Computed values

- In8BiAs7 (space group F-43m): r²SCAN+rVV10 net magnetization 0.00 Bohr magnetons per atom
- Hf4CN3 (space group No. 194): r2SCAN bulk modulus B 267 GPa
- LaAu (space group No. 62): r2SCAN bulk modulus B 72 GPa
- beta-tantalum heminitride: r2SCAN E_f -1.03 eV atom⁻¹; vs measured: formation enthalpy = -270.7 kJ/mol (298.15 K, combustion bomb calorimetry)
- Ba3Ga(BO3)3 (space group No. 148): r2SCAN crystallographic density D_x 5.20 g/cm3, formation energy with respect to competing phases 0 meV/atom, cohesive energy 6.17 eV atom⁻¹
- CsK2AlO3 (space group No. 12): r2SCAN crystallographic density D_x 3.60 g/cm3, formation energy with respect to competing phases 3 meV/atom, cohesive energy 4.21 eV atom⁻¹
- Bi2NiO6 (space group No. 136): r²SCAN+U E_f -1.06 eV atom⁻¹
- FeTaTe3 (space group No. 11): r²SCAN+rVV10 G 22 GPa, elastic modulus 52 GPa
- In6WO12 (space group No. 148), nonmagnetic calculation: r2SCAN G 69.6 GPa, elastic modulus 184 GPa
- calcium iridate (space group No. 63): HSE06 (remark: the magnetic order is undecided) largest local moment 0.48 μ_B, μ_0M 0.00 T; vs measured: saturation moment per atom = 0.008 μB (polycrystal, 5 K, SQUID magnetometry)
- In3GaO6 (space group No. 206): r2SCAN atomic volume 12.3 Å3/atom
- CaNi4As3 (space group No. 123): r2SCAN calculated energy band gap 0.00 eV